Simulation summary

rhombohedral InGa3As4 [R3m, #160]
functional: PET-OMat-S (machine-learned potential)
volume per atom: 25.3 Å^3/atom

monoclinic SrHfV2O8 [C2/m, #12]
functional: PET-OMat-S (machine-learned potential)
lowest Γ-point phonon frequency excluding acoustic modes (imaginary reported as negative): 51.88 cm-1

GaAlSSe2 [Cc], -1.5% biaxial strain in the (001) plane
functional: DFT-HSE06
remark: without LO-TO splitting
top zone-centre optical mode: 488 cm-1

trigonal RaMgSbH [P3m1, #156]
functional: DFT-HSE06
volume per atom: 27.1 Å^3/atom

rhombohedral InGaSe2 [R3m, #160]
functional: TASK
reciprocal of the direction-averaged inverse hole effective mass: 0.427 m_0

hexagonal TlAgTe [P-6m2, #187]
functional: PET-MAD-S 1.6 (machine-learned potential)
volume per atom: 31.3 Å^3/atom
measured: TlAgTe (Pnma): volume 27.63 Å³/atom (diffraction)

Al3As2Sb [P3m1]
functional: DFT-r2SCAN
reciprocal of the direction-averaged inverse hole effective mass: 0.256 m_0
GH: 39.77 GPa
E_VRH: 99.88 GPa
elastic tensor component C11: 127.8 GPa
elastic tensor component C12: 41.12 GPa

monoclinic Na2AcYSe4 [P2/m, #10]
functional: DFT-r2SCAN
static dielectric constant κ: 14.2

monoclinic LuSbI6 [C2, #5]
functional: MACE-MPA-0+D3(BJ) (machine-learned potential)
E_form: -1.22 eV/atom

monoclinic NaLaSeS [C2/m, #12]
functional: DFT (LDA)
reciprocal of the direction-averaged inverse hole effective mass: 0.723 m_0
energy of mixing ΔE_mix (reference states: NaLaSe2 and NaLaS2, both in space group R-3m): 4.682 meV atom⁻¹

rhombohedral MgZn3Te4 [R3m, #160]
functional: vdW-DF3-opt2
volume per atom: 29.6 Å^3/atom

trigonal BaCaOsO6 [P3, #143]
functional: r2SCAN+D3(BJ)-ATM
orientationally averaged electronic relative permittivity εr,∞: 6.119
isotropically averaged refractive index n(λ → ∞): 2.474

orthorhombic indium(III) arsenate (InAsO4) [Cmcm, #63]
functional: PET-OMAD-S (machine-learned potential)
κl,avg (300 K): 8.244 W m-1 K-1
average κL at 300 K (isotopically pure): 8.251 W m-1 K-1

rhombohedral CsO3Cl [R3m, #160], fixed CsO3Br cell
functional: DFT-HSE06
calculated Eg^dir: 7.341 eV

β-trilithium antimonide
functional: RS-DDH
calculated Eg^dir: 3.091 eV
measured: Li3Sb (Fm-3m): smallest direct gap 3.1 eV (film, optical)

Ti6HfNb2In3 [Cmmm]
functional: PBEsol+DMFT
maximum long-time d-shell magnetic moment in the paramagnetic phase: 0.196 μB
largest instantaneous d-electron local moment: 1.745 μB
quasiparticle mass renormalisation: 1.174

tetragonal CsAcF4 [P4/mmm, #123]
functional: DFT-r2SCAN
volume per atom: 21.1 Å^3/atom

orthorhombic HfZrCo2Zn [Imm2, #44], [010] axis strained uniaxially by +2.25%
functional: HSE12s
volume per atom: 15.5 Å^3/atom

orthorhombic Ti4Ru3Cu [Pmmm, #47]
functional: DFT-PBEsol
lowest Γ-point phonon frequency excluding acoustic modes (imaginary reported as negative): 70.89 cm-1

monoclinic YNi3ZnAl [P2/m, #10]
functional: DFT-PBEsol
lowest Γ-point phonon frequency excluding acoustic modes (imaginary reported as negative): 90.53 cm-1
λe-ph: 0.266
mean free path of electrons at 300 K: 8.527 nm

monoclinic K3GeSe3 [C2/m, #12], (010) in-plane biaxial strain of -3.6%
functional: DFT-r2SCAN
length of lattice vector a: 8.758 Å
unit-cell parameter b: 13.27 Å
lattice constant c: 8.168 Å
density ρ: 3.344 g/cm³
mean nearest-neighbor separation: 2.721 Å
shortest bond length from Se to its first coordination sphere: 2.352 Å
measured: unstrained K3GeSe3 (phase not stated): density 3.23 g/cm³ (single crystal, directly measured)

orthorhombic Hf5Mo [Cmmm, #65], fixed Ta5Mo cell
functional: BEEF-vdW
DOS within ~0.2 eV of EF: 1.173 states/eV per atom

trigonal Zr4Si2CN [P-3m1, #164], (0001) in-plane biaxial strain of -0.75%
functional: DFT-r2SCAN
volume per atom: 15.7 Å^3/atom

trigonal TiCo2P2 [P-3m1, #164]
functional: MACE-MPA-0 (machine-learned potential)
bulk modulus B: 150 GPa